According to hybrid DFT (HSE06), Ba4SrO5 (I4/m, No. 87) has a theoretical smallest direct gap of 3.485 eV.
At the DD-RSH-CAM level, Cd2Zn4S3Se3 (P3m1, No. 156) (+0.5% biaxial strain in the (10-10) plane) shows a theoretical smallest direct gap of 2.166 eV.
According to PBE0, Li2MgBr4 (Cmmm, No. 65) has a theoretical smallest direct gap of 6.538 eV.
At the LAK level, SrSbBiO6 (P312) shows a theoretical smallest direct gap of 2.376 eV.
According to HSE12s, Al6AsP3Sb2 (P1, No. 1) has a theoretical smallest direct gap of 1.334 eV.
According to hybrid DFT (HSE06), LaYO3 (Imma, No. 74) has a theoretical smallest direct gap of 5.214 eV.
At the hybrid DFT (HSE06) level, Al2B2P3As (P3m1, No. 156) (+4.5% shear strain between [0001] and [11-20]) shows a theoretical smallest direct gap of 0.969 eV, an energy relative to the unstrained cell of 5.002 meV/atom and a shear stress of 2.167 GPa.
According to hybrid DFT (HSE06), SnPt4S3Se7 (P3m1, No. 156) has a theoretical smallest direct gap of 1.136 eV.
At the hybrid DFT (HSE06) level, In2Ga4PAs5 (Pmm2, No. 25) (-2.4% uniaxial strain along [001]) shows a theoretical smallest direct gap of 1.053 eV, an energy relative to the unstrained cell of 3.319 meV/atom and a uniaxial stress, positive in tension of -1.777 GPa.
At the r²SCAN0 level, BaPdTe (F-43m, No. 216) shows a theoretical smallest direct gap of 2.404 eV.
At the vdW-DF2 level, Ca2PbI6 (C2/m) shows a theoretical smallest direct gap of 2.995 eV.
At the hybrid DFT (HSE06) level, Heusler ZrRu2Sn (remark: doubtful) shows a theoretical smallest direct gap of 0.540 eV.
According to PBE0-1/3, Sb2SO6 (C2/c) (-2.25% biaxial strain in the (010) plane) has a theoretical smallest direct gap of 5.808 eV.
According to optB86b-vdW, InGa7Se6S2 (P3m1) (at 1.5 GPa) has a theoretical smallest direct gap of 0.825 eV.
At the r²SCAN+D4 level, Bi2S2BrI (Pmm2, No. 25) shows a theoretical smallest direct gap of 1.752 eV.
According to hybrid DFT (HSE06), AlB4N5 (R3m, No. 160) (at 15 GPa) has a theoretical smallest direct gap of 5.443 eV.
According to hybrid DFT (HSE06), scheelite HfGeO4 (+1.2% uniaxial strain along [100]) has a theoretical smallest direct gap of 6.251 eV.
According to hybrid DFT (HSE06), chalcopyrite CdSiAs2 has a theoretical smallest direct gap of 1.427 eV. When CdSiAs2 (I-42d) is measured, the band gap is 1.55 eV.
At the SCAN level, Ga3P2As (I-4m2, No. 119) (-1% biaxial strain in the (001) plane) shows a theoretical smallest direct gap of 1.679 eV.
At the r²SCAN+rVV10 level, AlBN2 (Pc, No. 7) (+1% uniaxial strain along [001]) shows a theoretical smallest direct gap of 3.692 eV.
At the DFT (r2SCAN) level, HfSeH2 (Pmn21, No. 31) (+1% uniaxial strain along [100]) shows a theoretical smallest direct gap of 0.501 eV.
At the MS2 level, KBiTe2 (R3m, No. 160) shows a theoretical smallest direct gap of 1.470 eV.
According to hybrid DFT (HSE06), BaBe2As2 (I4/mmm, No. 139) has a theoretical smallest direct gap of 0.870 eV.
According to hybrid DFT (HSE06), La2SeO5 (Aem2, No. 39) (at 2 GPa) has a theoretical smallest direct gap of 4.815 eV.